Task: estimate the GGA-PBEsol result for Fe$_{2}$Co$_{3}$Ag$_{3}$ (P4mm) (remark: doubtful).
Answer: spin polarisation of the electronic states near the Fermi level -55.00 %

Q: What does GGA-PBEsol give for Zr$_{2}$SiN$_{4}$ (Pm)?
A: The V/N is 14.5 Å3/atom.

Q: What does LAK give for Na$_{3}$PS$_{2}$Se$_{2}$ (P2$_{1}$) (remark: doubtful: it includes the strain energy of another functional's geometry)?
A: The ΔE vs. Fmm2 order is 8.019 meV atom⁻¹.

Task: estimate the PET-MAD-S 1.6 (machine-learned potential) result for KTlCl$_{2}$ (P-3m1) (on the lattice of KTlBr2).
Answer: minimum optical phonon frequency ω$_{min}$ at the Γ point (imaginary modes negative) 12.80 1/cm

Task: estimate the PBE+D3(BJ) result for 1T-HfSe$_{2}$ (-1.5% uniaxial strain along [11-20]).
Answer: strain energy 2.258 meV atom⁻¹ and applied uniaxial stress (σ > 0 for tension) -1.787 GPa

Q: What does r²SCAN give for Si (C2/m)?
A: The V/N is 21.0 Å3/atom.
In the lab, Si (Fd-3m) shows a volume of 20.02 Å³/atom (diffraction).

Task: estimate the GGA-PBE result for MnNi$_{3}$Ge$_{2}$ (Pnma).
Answer: cell length a 6.109 Å, b-axis length 3.559 Å and lattice constant c 13.99 Å

Q: What does LAK give for InAl$_{2}$P$_{2}$As (P3m1)?
A: The hole conductivity effective mass (directional harmonic mean) is 0.297 m₀, the Hill-averaged shear modulus G$_{H}$ is 45.64 GPa, the Young's modulus E in the Hill approximation is 114.1 GPa, the elastic stiffness constant C$_{11}$ is 141.7 GPa and the elastic stiffness constant C$_{12}$ is 46.01 GPa.